Within PBE+D4, Al3As2Sb (I-4m2, No. 119) is found to have a reciprocal of the direction-averaged inverse hole effective mass of 0.212 m0, a G_H of 36.60 GPa, an aggregate Young's modulus Y (VRH) of 92.53 GPa, an elastic stiffness coefficient c11 of 122.1 GPa and an elastic stiffness coefficient c12 of 26.02 GPa. Within r2SCAN, β-Zr (Im-3m) is found to have an atomic volume of 23.0 A^3/atom. Measurements on it find a volume of 23.72 Å³/atom (diffraction).